C$_{12}$H$_{12}$N$_{2}$Te$_{2}$ (P$\bar{1}$) by r²SCAN+D3(BJ) (remark: doubtful: the cell isn't fully relaxed) => volume 11.3 Å³/atom; vs measured: volume = 11.63 Å³/atom (93 K, diffraction)
InCuPtHf (F$\bar{4}$3m) by r²SCAN => density 13.55 g/cm³, mean distance to the nearest neighbour 2.801 Å, lattice constant a 6.468 Å, mean distance from the Pt site to its 8 nearest neighbours 2.801 Å
Ru2RhNi2Pt5 (R-3m) by r²SCAN-L (remark: doubtful: it includes the strain energy of another functional's geometry) => energy of formation 0.20 eV/atom
Y4SeO2 (R-3m), +0.5% biaxial strain in the (11-20) plane by r²SCAN => volume 19.7 Å³/atom